Calculated properties

According to r2SCAN, Mg$_2$HfFe$_9$ [#166] has a Hf 5d contribution to N(E$_F$) in states per eV per Hf atom of 0.44 and a Fe 3d contribution to N(E$_F$) in states per eV per Fe atom of 0.58.
According to r2SCAN+rVV10, SnF$_2$ [#164] has a d$_{NN}$(Sn–F) of 2.08 Å.
At the r2SCAN level, SrPt$_2$In$_5$ [#71] (remark: metallic, and in good metals electrons carry most of the heat) shows a Pugh ratio (K/G) of 2.22, a longitudinal wave speed c$_L$ of 3.55 km/s, a transverse sound velocity of 1.88 km/s, an average acoustic velocity of 2.11 km/s, a Debye temperature T$_D$ of 219 K and a lower limit of lattice thermal conductivity of 0.49 W/m-K.
According to r2SCAN, Pd$_8$GaSn$_2$ [#71] has an enthalpy of formation of -0.48 eV/atom.
At the r2SCAN level, Sr$_2$Pt$_4$Zn$_5$ [#69] shows a Sr 4d contribution to N(E$_F$) in states per eV per Sr atom of 0.27, a Pt 5d contribution to N(E$_F$) in states per eV per Pt atom of 0.10 and a Zn 3d contribution to N(E$_F$) in states per eV per Zn atom of 0.007.
At the r2SCAN+rVV10 level, TlAcSn$_2$Cl$_8$ [#2] shows an average Tl Bader charge of 0.75 e, an average Ac Bader charge of 2.30 e, an average Sn Bader charge of 1.31 e and an average Cl Bader charge of -0.71 e.
At the r2SCAN+rVV10 level, TiMo$_2$Se$_2$S$_4$ [#156] shows a mean Ti Bader volume of 9.3 Å³, a mean Mo Bader volume of 12.8 Å³, a mean Se Bader volume of 26.9 Å³ and a mean S Bader volume of 22.5 Å³.
At the r2SCAN level, Mg$_3$Cu$_2$ [#148] shows a volume of 17.4 Å3/atom.
According to r2SCAN, NiCu$_3$Au$_2$ [#65] has an ε$_1$ at 633 nm of -13 and an optical dielectric constant (imaginary part, 633 nm) of 16.
At the r2SCAN level, CuCd(SeO$_3$)$_2$ [#14] shows a volume of 14.3 Å3/atom. When it is measured, the volume is 14.13 Å³/atom (293 K, diffraction).
According to r2SCAN, ordered ZnSnAs$_{0.5}$P$_{1.5}$ [#5] has a shear modulus of 41.5 GPa, a Young's modulus of elasticity of 104 GPa, a negative ratio of transverse to axial strain of 0.25, a ρ of 4.79 g cm⁻³, a bulk modulus B of 70.6 GPa and an A$_U$ of 0.56.
According to r2SCAN, TiPd$_5$Au$_4$ [#12] has a Ti 3d contribution to N(E$_F$) in states per eV per Ti atom of 1.11, a Pd 4d contribution to N(E$_F$) in states per eV per Pd atom of 0.31 and an Au 5d contribution to N(E$_F$) in states per eV per Au atom of 0.10.